Calculated properties

| Formula | Space group | Case | measured | Functional | Remark | Highest optical phonon frequency at Γ [cm^-1] |
|---|---|---|---|---|---|---|
| wurtzite InN | P63mc | +0.5% biaxial strain in the (11-20) plane | InN (F-43m): highest zone-centre phonon = 457 cm⁻¹ (film, Raman scattering) | GFN1-xTB (tight binding) | without LO-TO splitting | 430 |
| Ni5PtMn6 | No. 10 | - | - | PET-OMat-S (machine-learned potential) | without LO-TO splitting | 263 |